Calculated properties

* InGaAlAs₃ (Imm2): HSE06@PBE calculated Eg^dir 1.209 eV
* ordered Ga₀.₅Al₀.₅N(100) surface (Pmn2₁), 6.3 Å thick: DFT-PBE calculated Eg^dir 2.197 eV
* orthorhombic ZnSiN2 (Pna21), (100) surface, 13.1 Å film: DFT-PBEsol calculated Eg^dir 2.099 eV
* cinnabar-type CdTe(101̄0) surface (P3₂21), 13.3 Å thick: DFT-PBEsol calculated Eg^dir 1.132 eV; vs measured: bulk CdTe (F-43m): band gap 1.44 eV
* YScN₂(010) surface (C2/m), 6.6 Å thick: HSEsol calculated Eg^dir 1.898 eV
* CdO, (001) surface slab, thickness ~12 Å, Zn replacing the outermost Cd atoms: DFT-r2SCAN calculated Eg^dir 1.328 eV
* diamond cubic Si (Fd-3m): DFT-PBE calculated Eg^dir 2.549 eV; vs measured: smallest direct gap 3.4 eV (diamond, approximate)
* ordered Sb₂Se₁.₅Te₁.₅ (Pm), 2D slab, layer number N = 1: HSE06@PBE calculated Eg^dir 0.996 eV
* AgGaNBr (R3m), (11-20) surface, 5.0 Å film: DFT-PBEsol calculated Eg^dir 0.796 eV
* SnSeS, (110) surface slab, approx. thickness: 8 Å, orientation: {100} (parent cubic basis), substitution: Te for outermost S: HSE06@PBE calculated Eg^dir 0.970 eV
* HfZrO₃Te (Pmm2): HSE06@PBE calculated Eg^dir 1.635 eV
* SrPbCl₄, (112̄0) surface slab, thickness ≈ 8 Å, indexed as {110} in the underlying cubic cell: DFT (LDA) calculated Eg^dir 3.262 eV
* Mg2ZnO3 (P-3m1), (10-10) surface, 5.2 Å film: PBE+D3(BJ) calculated Eg^dir 1.296 eV
* Al₃PSb₂(100) surface (Imm2), 8.4 Å thick: HSE06@PBE calculated Eg^dir 1.750 eV
* HfPtS4 (P2/m): LDA (VWN) (remark: doubtful: the cell's symmetry or starting geometry may have kept it from a lower structure) calculated Eg^dir 0.791 eV
* PbSn₃O₈(010) surface (Cmmm), 10.3 Å thick: DFT-PBEsol calculated Eg^dir 0.406 eV
* SnPtSe₄ (C2/m), 2D slab, layer number N = 1: DFT-PBE calculated Eg^dir 1.307 eV
* ordered Ge₀.₅Si₀.₅O₂(010) surface (P2₁2₁2), 7.0 Å thick: HSE06@PBE calculated Eg^dir 4.548 eV
* brucite H₂MgO₂ (P3̄m1), 2D slab, layer number N = 1: TPSS calculated Eg^dir 3.530 eV
* LuCuNI(112̄0) surface (P3m1), 7.4 Å thick: HSEsol calculated Eg^dir 2.676 eV
* wurtzite BN(112̄0) surface, 5.1 Å thick: HSEsol calculated Eg^dir 5.306 eV; vs measured: BN (hexagonal (h-BN), P63/mmc): smallest direct gap 6.45 eV (film, doped, 300 K, photocurrent excitation spectroscopy)
* ordered InSe₀.₅S₀.₅ (R3m), 2D slab, 2L: HSE06@PBE calculated Eg^dir 1.907 eV
* LiCaN (Pnma), (010) surface, 3.6 Å film: TPSS calculated Eg^dir 0.556 eV
* diaspore-type HGaO₂(010) surface, 7.4 Å thick: HSE06@PBE calculated Eg^dir 4.313 eV; vs measured: HGaO2 (α, Pnma): optical gap 5.27 eV (direct allowed transition, sol-gel dip-coated film on quartz, UV-VIS absorption)